PET-OMat-S+D3(BJ) (machine-learned potential) gives rhombohedral barium titanium oxide in #160 (+2.4% biaxial strain in (0001), no Poisson relaxation) (remark: without LO-TO splitting) a highest Γ-point phonon frequency of 532 cm-1. In the lab, unstrained BaTiO3 (R3m) shows a highest zone-centre phonon of 522 cm⁻¹ (single crystal, Raman scattering). PBE gives AlB2-type magnesium diboride in #191 (remark: without LO-TO splitting) a highest Γ-point phonon frequency of 689 cm-1. vdW-DF-cx predicts that ReO3-type tungstic oxide (remark: without LO-TO splitting) has a highest Γ-point phonon frequency of 585 cm-1. PBEsol gives CoNi₂Pd in #216 (remark: without LO-TO splitting) a highest Γ-point phonon frequency of 248 cm-1. EAM (force field) predicts that CoFe₂Ni in #123 (remark: without LO-TO splitting) has a highest Γ-point phonon frequency of 301 cm-1. MACE-MPA-0 (machine-learned potential) gives Pb3Ti2SnO9 in Cm (remark: without LO-TO splitting) a highest Γ-point phonon frequency of 757 cm-1. PBE gives a sheet of Ge2NI (remark: without LO-TO splitting) a highest Γ-point phonon frequency of 645 cm-1. SevenNet-l3i5 (machine-learned potential) gives BaFe₂HfO₆ in #123 (remark: without LO-TO splitting) a highest Γ-point phonon frequency of 810 cm-1. PBEsol gives spinel cadmium aluminate (+0.8% axial strain in the [001] direction) (remark: without LO-TO splitting) a highest Γ-point phonon frequency of 762 cm-1. PBEsol predicts that B2 PdAl in Pm-3m (remark: without LO-TO splitting) has a highest Γ-point phonon frequency of 238 cm-1. r2SCAN gives In₂N₇Sc₅ in #12 (C2/m ordering, 38% unlike pairs) (remark: without LO-TO splitting) a highest Γ-point phonon frequency of 634 cm-1. MACE-MPA-0+D3(BJ) (machine-learned potential) predicts that wurtzite CdS in P63mc (+2.25% shear strain between [11-20] and [0001]) (remark: without LO-TO splitting) has a highest Γ-point phonon frequency of 289 cm-1. In experiments on CdS (F-43m), the highest zone-centre phonon is 246 cm⁻¹ (film, 4.1 nm, 100 K, in situ resonant Raman). PBE+D3(BJ) predicts that ordered ReS₀.₅Se₁.₅ in #164 (remark: without LO-TO splitting) has a highest Γ-point phonon frequency of 360 cm-1. PBEsol predicts that a two-dimensional structure of ordered Sn₀.₅Ge₀.₅Se₂ (remark: without LO-TO splitting) has a highest Γ-point phonon frequency of 284 cm-1. LDA gives ordered Sn₀.₂₅Si₀.₇₅C in #215 (-2.4% axial strain in the [111] direction) (remark: without LO-TO splitting) a highest Γ-point phonon frequency of 817 cm-1. PET-OMAD-S (machine-learned potential) gives ordered W₀.₂₅Mo₀.₇₅N in #164 (remark: without LO-TO splitting) a highest Γ-point phonon frequency of 619 cm-1. PBEsol predicts that hexagonal lanthanum(III) chloride in #176 (under biaxial strain of -2.4% in the (0001) plane) (remark: without LO-TO splitting) has a highest Γ-point phonon frequency of 260 cm-1. Experiment gives unstrained LaCl3 (P63/m) a highest zone-centre phonon of 217 cm⁻¹ (Raman scattering). r2SCAN gives CSnTi₂ in #194 (fixed Hf₂CSn cell) (remark: without LO-TO splitting) a highest Γ-point phonon frequency of 509 cm-1. PET-OMat-S (machine-learned potential) gives C₂O₈SiW in #6 (remark: without LO-TO splitting) a highest Γ-point phonon frequency of 1930 cm-1. PBEsol gives YPdSn in F-43m (remark: without LO-TO splitting) a highest Γ-point phonon frequency of 169 cm-1. PET-OMat-S (machine-learned potential) gives Zn4HfGeSi2N8 in P1 (remark: without LO-TO splitting) a highest Γ-point phonon frequency of 841 cm-1. PBE predicts that Al₃As₂P in #156 (remark: without LO-TO splitting) has a highest Γ-point phonon frequency of 418 cm-1. PBE+D3(BJ) predicts that GaInSeTe in #187 (+2.4% axial strain in the [11-20] direction) (remark: without LO-TO splitting) has a highest Γ-point phonon frequency of 272 cm-1. PET-OMat-S (machine-learned potential) gives ordered Ta₀.₅Nb₀.₅Mo₃ in #123 (remark: without LO-TO splitting) a highest Γ-point phonon frequency of 267 cm-1. MACE-MPA-0 (machine-learned potential) predicts that SrSiSb2 in P3m1 (remark: doubtful: it relaxed to a cell whose proportions differ from the given one's by over 8%; without LO-TO splitting) has a highest Γ-point phonon frequency of 331 cm-1. PBEsol gives chalcopyrite copper gallium selenide in #122 (+1% strain along the [001] axis, no transverse cell relaxation) (remark: without LO-TO splitting) a highest Γ-point phonon frequency of 241 cm-1. In experiments on unstrained CuGaSe2 (I-42d), the highest zone-centre phonon is 257 cm⁻¹ (polarised infrared reflectivity). PBEsol predicts that ZrCoBi in F-43m (-0.75% uniaxial strain along [110]) (remark: without LO-TO splitting) has a highest Γ-point phonon frequency of 226 cm-1. PET-OMat-S (machine-learned potential) gives Ni₄RuSi₁₀ in #71 (remark: without LO-TO splitting) a highest Γ-point phonon frequency of 388 cm-1. PBE gives ordered W₀.₅Mo₀.₅ in #67 (under biaxial strain of +2% in the (010) plane) (remark: without LO-TO splitting) a highest Γ-point phonon frequency of 232 cm-1. PBE gives SrTiO3 in R3m (+2.25% biaxial strain in the (11-20) plane) (remark: doubtful: the cells may differ in a second way, such as a distortion that only some of them made, so their differences needn't come from the stated change; without LO-TO splitting) a highest Γ-point phonon frequency of 555 cm-1. In experiments on unstrained SrTiO3 (cubic perovskite, Pm-3m), the highest zone-centre phonon is 544 cm⁻¹ (single crystal, 300 K, infrared ellipsometry). PET-OMat-S+D3(BJ) (machine-learned potential) gives InTaC2 in P63mc (remark: without LO-TO splitting) a highest Γ-point phonon frequency of 831 cm-1. LDA gives ordered AlP₀.₅As₀.₅ in #156 (remark: without LO-TO splitting) a highest Γ-point phonon frequency of 457 cm-1.